Computed values

Within DFT-PBEsol, V2STe2 [P-6m2] (+5.4% shear strain between [1-100] and [11-20]) is found to have a calculated band gap Eg of 0.00 eV.

Within DFT-PBEsol, wurtzite gallium antimonide (on the lattice of AlSb) is found to have a calculated band gap Eg of 0.00 eV. In experiments on GaSb (P63mc), the band gap is 0.84 eV (nanostructure, monochromated valence EELS onset).

GeSi2O6 [C222] was studied in revPBE, where its calculated band gap Eg equals 4.80 eV.

SnIn [P63/mmc] was studied in AM05, where its calculated band gap Eg equals 0.00 eV. Measurements on SnIn (phase not stated) find a band gap of 0 eV (a metal, no gap).

Within DFT (r2SCAN), Ga4C [R-3m] is found to have a calculated band gap Eg of 0.00 eV.

SnO2 [P6222] was studied in HSEsol, where its calculated band gap Eg equals 3.61 eV. As measured, SnO2 (rutile, P42/mnm) has a band gap of 3.7 eV.

Within HSE06@PBE, lithium tetrachlorogallate [C2/m] (-1.5% uniaxial strain along [010]) is found to have a calculated band gap Eg of 4.53 eV.

CdCa2Ge [Fmmm] (+2% uniaxial strain along [001]) was studied in DFT-PBE, where its calculated band gap Eg equals 0.00 eV.

InZnScO4 [R3m] was studied in DFT (r2SCAN), where its calculated band gap Eg equals 2.28 eV.

ZnCoO2 [P3m1] (-1% biaxial strain in the (0001) plane) was studied in DFT (LDA) (remark: not the ground state), where its calculated band gap Eg equals 0.00 eV.

Within DFT (r2SCAN), CrNaTe2 [R-3m] is found to have a calculated band gap Eg of 0.23 eV.

La3FeAl2O9 [P4/mmm] (+1% biaxial strain in the (110) plane) was studied in DFT-PBEsol, where its calculated band gap Eg equals 0.00 eV.